## rhombohedral Ta<sub>2</sub>ZnC (space group R-3m)
TM results
average volume per atom: 14 Å^3/atom

## ScTiCu (space group P4/nmm)
DFT (PBEsol) results
average volume per atom: 17 Å^3/atom

## CuPt-ordered GaAlAs<sub>2</sub> (space group R3m), at p = 0.5 GPa
MS2 results
average volume per atom: 23 Å^3/atom

## orthorhombic Mg<sub>3</sub>CaO<sub>4</sub> (space group Pmmm)
DFT-LDA results
average volume per atom: 10 Å^3/atom

## tetragonal HfTiCu (space group I4mm)
DFT (PBEsol) results
average volume per atom: 16 Å^3/atom

## monoclinic HfZr<sub>3</sub>Pb<sub>8</sub> (space group Cm)
DFT (PBEsol) results
average volume per atom: 25 Å^3/atom

## beta-Y2Si2O7 (space group C2/m), +2% biaxial strain in the (001) plane
DFT (PBEsol) results
average volume per atom: 13 Å^3/atom
experiment: unstrained Y2Si2O7 (C2/m): volume 12.91 Å³/atom (100 K, diffraction)

## RbO4Cl (space group I-42m)
HSE06 hybrid DFT results
average volume per atom: 20 Å^3/atom
experiment: RbO4Cl (Pnma): volume 16.82 Å³/atom (diffraction)

## tetragonal RuPb<sub>2</sub> (space group I4/mcm), at p = 1.5 GPa
r2SCAN+SOC results
average volume per atom: 21 Å^3/atom

## trigonal MgHg<sub>3</sub>S<sub>4</sub> (space group P3m1)
r2SCAN meta-GGA results
average volume per atom: 25 Å^3/atom

## rhombohedral SnB (space group R3m)
DFT-LDA results
average volume per atom: 16 Å^3/atom

## hexagonal perovskite barium nickelate, (0001)-plane biaxial strain: +3%
DFT (PBEsol) results
average volume per atom: 14 Å^3/atom
experiment: unstrained BaNiO3 (P63/mmc): volume 13.20 Å³/atom (diffraction)